Simulation summary

* orthorhombic MgCoAs (Pnma), In at the Mg position, sublattice concentration 1/8: N12 density of states within about 0.4 eV of the Fermi energy 0.620 states/eV per atom, spin polarisation in the vicinity of the Fermi level -0.07 %, net spin magnetisation per cell 2.509 μ_B, max. atomic spin moment ms 0.340 μ_B
* rhombohedral Ti3TaNb3C7 (R3m), Cl at the C position (site 5 of 7), 14.3% Cl-doped: PBEsol density of states within about 0.4 eV of the Fermi energy 0.378 states/eV per atom
* TiPdZnAl (F-43m): r2SCAN+SOC enthalpy of formation -0.53 eV atom⁻¹
* Ti2RuNi2Al5 (P4/mmm): r²SCAN enthalpy of formation -0.60 eV atom⁻¹
* orthorhombic LaYCo2 (Amm2): HSE06 density of states within about 0.4 eV of the Fermi energy 0.541 states/eV per atom
* tetragonal Sc3AgIn2(110) (P4/mmm), slab thickness = 4.7 Å: r²SCAN surface energy γ 1.13 J m⁻²
* tetragonal Au32Al15Ge (I4/mmm): PBEsol density of states within about 0.4 eV of the Fermi energy 0.248 states/eV per atom
* orthorhombic Ta2O5 (Cmmm), Cr at the Ta position, sublattice concentration 1/8: CAM-B3LYP calculated max. energy gap near EF 5.673 eV, calculated ε(lowest unoccupied) − ε(highest occupied) 5.673 eV, net spin magnetisation per cell 1 μ_B, max. atomic spin moment ms 0.981 μ_B; vs experiment: undoped Ta2O5 (Amm2): band gap = 4.0 eV (powder, diffuse reflectance)